Calculated properties

Within DFT-r2SCAN, silver dimolybdate (Ag2Mo2O7) in P-1 is found to have a calculated E_gap of 2.01 eV. In the lab, Ag2Mo2O7 (P-1) shows a band gap of 2.63 eV (diffuse reflectance).

Within HSEsol, In15BiTe8Se16 in Cm is found to have a calculated E_gap of 1.91 eV.

Within DFT-HSE06, Ga15MoSe40 in P1 is found to have a calculated E_gap of 1.15 eV.

Within DFT-HSE06, CsLiZn3O4 in Cm is found to have a calculated E_gap of 3.52 eV.

InLu3 in P63/mmc was studied in DFT-r2SCAN, where its calculated E_gap equals 0.00 eV.

ZnSrSe2 in P-4m2 was studied in DFT-HSE06, where its calculated E_gap equals 2.08 eV.

BiSb3Te6 in Pmc21 was studied in DFT-HSE06, where its calculated E_gap equals 0.87 eV. Experiment gives BiSb3Te6 (alloy, R-3m) a band gap of 0.17 eV (FTIR absorption edge).

Mg2GeO4 in Pnma was studied in DFT-HSE06, where its calculated E_gap equals 5.47 eV. In experiments on Mg2GeO4 (spinel, Fd-3m), the optical gap is 5.1 eV (film, spectroscopic ellipsometry).

Within DFT-r2SCAN, 2H-BaCoO3 in P63/mmc is found to have a calculated E_gap of 0.00 eV.

Within DFT-r2SCAN, Sc17B36Te in R-3m is found to have a calculated E_gap of 0.00 eV.

SrBi3Fe3TiO12 in R3 was studied in r2SCAN+U, where its calculated E_gap equals 2.63 eV.

Within DFT-HSE06, Pt3CaO6 in Cmmm is found to have a calculated E_gap of 1.11 eV.